Calculated properties

an optimally tuned hybrid (PBE-based) gives 4H-zinc sulfide a tuned share of exact exchange at short range of 32.5 % and a spread of the Wannier function that it's tuned on of 2.02 Å².
r2SCAN meta-GGA predicts that K3SmSb2O6 in P-3m1 has a density of 4.36 g/cm³ and an energy above competing phases of -46 meV/atom.
r2SCAN meta-GGA predicts that the (-221) surface plane of W11Al4 in P-1 has a work function of 4.86 eV.
HSE06 hybrid DFT gives BiMg2O2(PO4) in Cmcm a theoretical band gap of 5.09 eV.
r2SCAN meta-GGA predicts that BaCu4Ge2 in R-3m has a theoretical band gap of 0.00 eV.
r²SCAN+rVV10 predicts that a neutral Cu vacancy defect (VCu) in Cu2MgGeTe4 in I-42m (Cu-rich) has a formation energy of 0.20 eV.
HSE06 hybrid DFT predicts that LaBO3 (lanthanum borate) in Pnma has a volume of 12.4 Å³ per atom. Measurements on it find a volume of 12.52 Å³/atom (diffraction).
r²SCAN+rVV10 predicts that Ba2Hg in I4/mmm has a volume of 44.2 Å³ per atom. In the lab, it shows a volume of 44.66 Å³/atom (diffraction).